DFT results

* ScAgBe4 in Cmmm: r²SCAN net spin moment 0.0 Bohr magnetons per atom
* Hf2GeWN6 in R3: r²SCAN net spin moment 0.0 Bohr magnetons per atom
* BaSn2Bi in P4/mmm: r²SCAN α_sol (flat surface) 23 %, −ε′/ε″ (800 nm) 0.83, optical reflectivity at a wavelength of 800 nm 78 %, T_vis (daylight, 10 nm thick film) 25 %, difference in reflectivity between polarization directions at a wavelength of 800 nm 1 points
* CaNiSiN in P4/nmm: r²SCAN lowest principal value of ρe-ph at room temperature from the r2SCAN functional 21.81 uOhm cm
* YSbTe in P4/nmm: LDA net spin moment 0.0 Bohr magnetons per atom
* TlPb2Nb3O10 in Pmc2_1: G0W0 with the Bethe-Salpeter equation (from r²SCAN) energy of the lowest-lying direct excitonic state at the G₀W₀+BSE level 3.34 eV, calculated binding energy of the exciton associated with the optical gap 0.43 eV
* Cs3ZnGaO4 in P212121: r²SCAN net spin moment 0.0 Bohr magnetons per atom
* SrZn4Al in Cmmm, wavelength: 532, thickness: 10: PBEsol, for the best-conducting or the mean polarisation lowest plasmon energy for the most conductive or the average polarisation 11.75 eV
* TlVOF4 in P4: HSE06 calculated smallest valence-to-conduction band separation at the same k-point 3.89 eV, bandgap calculated with spin–orbit coupling (SOC) 3.81 eV
* B4 magnesium sulfide: r²SCAN, quasi-harmonic to first order direction-averaged linear expansion coefficient αL(300 K) computed with the r2SCAN functional 5.3 10⁻⁶/K, mean linear CTE (300–1000 K, r2SCAN) 6.4 10⁻⁶/K, Grüneisen γ (300 K, r²SCAN) 0.59, r2SCAN thermal pressure coefficient at room temperature 0.93 MPa/K, αa (300 K, r2SCAN) 6.3 10⁻⁶/K, linear thermal expansion coefficient along the b axis at room temperature (r2SCAN) 6.3 10⁻⁶/K; vs experiment: MgS (cubic, Fm-3m): linear thermal expansion coefficient = 14.6 10⁻⁶/K
* lanthanum tantalate (LaTaO4) in Pbcm: r²SCAN+rVV10 maximum Brillouin figure of merit n⁷p²/(ρv) 461.9 10⁻⁹ m² s/kg, pressure derivative of the average refractive index (dn/dP) 2.65 10⁻³ per GPa, max. stress optical coefficient (SOC) 12.03 per TPa, largest longitudinal-mode acousto-optic figure of merit 18.8 10⁻¹⁵ s³/kg
* NaAuIn2 in Cmcm: r²SCAN α_sol (flat surface) 35 %, −ε′/ε″ (633 nm) 0.46, optical reflectivity at a wavelength of 633 nm 64 %, T_vis (daylight, 10 nm thick film) 23 %
* TbSc4S5 in P6_3/mmc: r²SCAN ΔEf -2.1 eV/atom
* wurtzite aluminum antimonide: r²SCAN+rVV10 mh* along the heaviest direction 0.81 m₀, energy separation between the highest and second-highest valence bands at the VBM k-point 0.00 eV, minimum energy separation to the next conduction band for states near the CBM 0.13 eV, minimum energy spacing between the highest and second-highest valence bands near the band edge 0.00 eV, magnitude of the exchange splitting of the conduction band edge 0.00 eV, energy separation between the VBM and the opposite-spin valence band edge 0.00 eV; vs experiment: AlSb (F-43m): hole mass = 0.4 m_e
* KAcSiTe4 in P2_1: r²SCAN+rVV10 atomic volume 37 A^3/atom
* zinc phosphorus trisulfide (Zn2P2S6) in C2/m: r²SCAN+rVV10 mh* along the heaviest direction 5.56 m₀, energy separation between the highest and second-highest valence bands at the VBM k-point 0.74 eV
* Ti2Te3Se3O16 in R-3: HSE06 ΔEf -1.4 eV/atom
* TeO2 in I41/a: r²SCAN electronic dielectric permittivity εel (r2SCAN meta-GGA) 4.31; vs experiment: TeO2 (alpha, tetragonal paratellurite, P41212): electronic permittivity = 5.38 (single crystal, along c, 300 K, FT-IR reflectance)
* YSnSbO6 in P312: HSE06 calculated smallest valence-to-conduction band separation at the same k-point 5.24 eV, bandgap calculated with spin–orbit coupling (SOC) 5.06 eV, mass density 6.03 g/cm³, energy above the convex hull of competing phases 11 meV per atom
* sodium uranate(V) (NaUO3) in Pnma: r²SCAN calculated smallest valence-to-conduction band separation at the same k-point 1.62 eV
* A15 Mo3Pt in Pm-3n: r²SCAN TDDFT absorption depth at 30.4 nm 5.9 nm, TDDFT absorption depth at 58.4 nm 4.8 nm, 30.4 nm reflectivity calculated with time-dependent DFT 3.93 %, 58.4 nm reflectivity calculated with time-dependent DFT 32.4 %
* LaCoGe3 in I4mm: r²SCAN ΔEf -0.6 eV/atom
* γ-copper(I) iodide in F-43m: HSE06 net spin moment 0.0 Bohr magnetons per atom
* Re2Sb4O13 in P2_1/c: r²SCAN+rVV10 net spin moment 0.0 Bohr magnetons per atom
* NaSrP in P-62m: r²SCAN atomic volume 25 A^3/atom
* Rb3TeO4F in P-43m: r²SCAN (remark: without LO-TO splitting) highest phonon wavenumber at q = 0 (without LO–TO splitting) 800 cm⁻¹
* CsCrBr3 in C2/c: r²SCAN+rVV10 ΔEf -1.5 eV/atom
* Pd2CuAgH2 in Cmmm: anisotropic Eliashberg theory in PBEsol superconducting critical temperature Tc (anisotropic Migdal–Eliashberg) 0.7 K
* Nb3GeC in Cmcm: r²SCAN shear modulus G 111 GPa, E 284 GPa
* diniobium carbide (Nb2C) in P-3m1: r²SCAN mass density 7.75 g/cm³, energy above the convex hull of competing phases 11 meV per atom, cohesive energy 7.41 eV/atom, DOS at EF 0.27 per eV per atom; vs experiment: density = 7.85 g/cm³ (Mo2C type, x-ray); Nb2C (hexagonal, P63/mmc): cohesive energy = 8.1 eV per atom (atomization energy from thermochemical data at 298 K)
* LiBeP in P6_3/mmc: HSE06 static εr 18
* Ca3SnH2 in Cmcm: r²SCAN calculated smallest valence-to-conduction band separation at the same k-point 0.39 eV